First-principles data

Compound, Symmetry, System, Functional, Remark, Result, measured
triclinic C₄Cl₄S₃, "P-1, No. 2", +0.75% biaxial strain in the (001) plane, r2SCAN+D3(BJ), -, strain energy Es 0.155 meV per atom; average in-plane stress (tensile positive) 0.167 GPa, -
trigonal Ba₃Nb₂O₉Sn, "P-3m1, No. 164", -1% biaxial strain in the (10-10) plane, DFT-LDA, -, calculated Eg 0.0 eV, -
YCo2B2, I4/mmm, -, RPA@PBEsol, doubtful: it includes the strain energy of another functional's geometry, enthalpy of formation -0.5 eV per atom, -
orthorhombic Bi₃La₄Te, "Pmmm, No. 47", -, DFT (r2SCAN), -, calculated Eg 0.0 eV, -
WCuAl, Imma, -, PET-OMAD-S (machine-learned potential), -, K0 199 GPa, -
monoclinic CuPd₄Se, "C2/m, No. 12", -, DFT (PBEsol), -, "density of states within about 0.2 eV of the Fermi energy 0.618 states/eV per atom; Voigt–Reuss–Hill shear modulus 36.44 GPa; Young's modulus (Voigt–Reuss–Hill average) 102.0 GPa; VRH Poisson's ratio 0.399; longitudinal sound speed in the polycrystalline material 4.479 km s⁻¹; speed of sound (shear waves, polycrystal) 1.834 km s⁻¹", -
monoclinic CuNb₁₃O₃₃, "C2/m, No. 12", +3% biaxial strain in the (100) plane, hybrid DFT (HSE06), -, calculated Eg 2.1 eV, -
tetragonal Co₂Ni₄PdRu, "P-4m2, No. 115", -, DFT-LDA, -, net magnetization 0.5 Bohr magnetons per atom, -
α-PbO2-type germanium dioxide, -, -1% biaxial strain in the (010) plane, rigid-ion Morse (force field), -, V/N 9 Å³/atom, unstrained GeO2 (P42/mnm): volume 9.26 Å³/atom (diffraction)
tetragonal Al₂Ta₂Ti, "P4/mbm, No. 127", -, HSE12, -, density of states within about 0.2 eV of the Fermi energy 0.382 states/eV per atom, -
Ti5MoCo4, P4/mmm, +2.25% biaxial strain in the (001) plane, SevenNet-0 (machine-learned potential), -, V/N 14 Å³/atom, -
orthorhombic Hf₄N₈SnZr, "Amm2, No. 38", -2.4% uniaxial strain along [010], DFT (PBEsol), -, strain energy Es 12.10 meV per atom; longitudinal stress in uniaxial tension (+) or compression (−) -13.62 GPa, -